DFT results

Within r2SCAN, PtPd2Ni4 in R3m is found to have a magnetization M of 0.6 μ_B/atom. Within r2SCAN, a (0 1 0) slab of GaO₃V in Cmcm (12.1 Å film) (remark: not the ground state) is found to have a magnetization M of 0.4 μ_B/atom. A two-dimensional structure of HfMoSe₈Sn₂ in C2/m (1 layer) was studied in r2SCAN+rVV10 (remark: not the ground state), where its magnetization M equals 0.2 μ_B/atom. A (0 0 1) slab of Gd₂O₅Zr in Cmcm (10.9 Å film) was studied in HSEsol, where its magnetization M equals 1.8 μ_B/atom. Within rVV10, a two-dimensional structure of Te₆VZr₂ in C2/m (2 layers) is found to have a magnetization M of 0.2 μ_B/atom. Within HSE06, a (001) film of Ce2S3 (about 8 Å thick) is found to have a magnetization M of 0.4 μ_B/atom. Within PBEsol, a thin film exposing the (101) face of AgCu₃Pd₂ (about 8 Å thick ({310} on the underlying cubic axes), with Ni for the outermost Cu) is found to have a magnetization M of 0.1 μ_B/atom. The (10-10) surface of Pd5Ni in R32 (6.7 Å film) was studied in GAM, where its magnetization M equals 0.5 μ_B/atom. Within PBEsol, a (1 0 0) slab of As₂BaMnO₈ in C2/m (12.1 Å film) (remark: not the ground state) is found to have a magnetization M of 0.1 μ_B/atom. A (112̄0) slab of F₆FrOs in R3̄ (12.1 Å film) was studied in HSEsol, where its magnetization M equals 0.4 μ_B/atom. Within r2SCAN+rVV10, the (010) surface of BaSrCrO4 in P21/m (14.4 Å film) is found to have a magnetization M of 0.3 μ_B/atom. Within r2SCAN+D3(BJ), a two-dimensional structure of TaTe₈V₃ in R3̄m (1 layer) is found to have a magnetization M of 0.4 μ_B/atom. HfO₆V₂ in C2/m was studied in AM05, where its magnetization M equals 0.2 μ_B/atom. CoIr₂Zn in R3m was studied in PBEsol, where its magnetization M equals 0.5 μ_B/atom. A (1 0 0) slab of Fe₂GaNi in I4/mmm (5.2 Å film) was studied in HSE06, where its magnetization M equals 1.6 μ_B/atom. The (0001) surface of CeBr3 in P63/m (12.9 Å film) was studied in HSE06, where its magnetization M equals 0.2 μ_B/atom. A (1 0 0) slab of Fe₂O₃Pr₂Se₂ in I4/mmm (3.9 Å film) was studied in PBEsol, where its magnetization M equals 1.2 μ_B/atom. Within HSE06, a (0 1 0) slab of CrLaOSe₂ in C2/m (7.7 Å film) is found to have a magnetization M of 0.7 μ_B/atom. Within MS-PBEl, a (1 0 1) slab of Ruddlesden-Popper Fe₂O₆Sr₃ in I4/mmm (11.2 Å film) (remark: not the ground state) is found to have a magnetization M of 0.9 μ_B/atom. The (111) surface of UAl3 in Pm-3m (12.2 Å film) was studied in LDA (VWN) (remark: not the ground state; doubtful), where its magnetization M equals 0.5 μ_B/atom. Within r2SCAN, B₂FeMn in I4₁md is found to have a magnetization M of 1.0 μ_B/atom. Experimentally, B2FeMn (alloy, Pnma) has a saturation moment per atom of 0.6816 μB (magnetometry). Within PBEsol, Fe₃InPb₂ in Cmmm is found to have a magnetization M of 1.0 μ_B/atom. Al₆Eu₂MgZn in C222 was studied in optB86b-vdW+U, where its magnetization M equals 1.4 μ_B/atom. FeKO₄RbTl in I4̄ was studied in rSCAN (remark: not the ground state), where its magnetization M equals 0.6 μ_B/atom. The (100) surface of CoIn2 in Fddd (7.7 Å film) was studied in PBEsol, where its magnetization M equals 0.2 μ_B/atom. Within HSE06, a (1 1 0) slab of post-perovskite CoF₃Na (8.5 Å film) is found to have a magnetization M of 0.6 μ_B/atom. A (0 0 1) slab of O₄TaTi in P2₁/c (10.1 Å film) was studied in HSE06, where its magnetization M equals 0.2 μ_B/atom. Within PBEsol+SOC, CoC₄N₂H₄Cl₂ in Cmmm is found to have a magnetization M of 0.2 μ_B/atom. Within HSE03, Fe₄Ni₅Pd in Pmmm is found to have a magnetization M of 1.6 μ_B/atom. BiGd in Fm3̄m was studied in SOGGA, where its magnetization M equals 3.5 μ_B/atom. Co₂NiPd in P6̄m2 was studied in PBEsol, where its magnetization M equals 1.1 μ_B/atom. A (0 0 1) slab of Fe₂Ir in Cmcm (8.0 Å film) was studied in HSE06 (remark: not the ground state), where its magnetization M equals 2.3 μ_B/atom.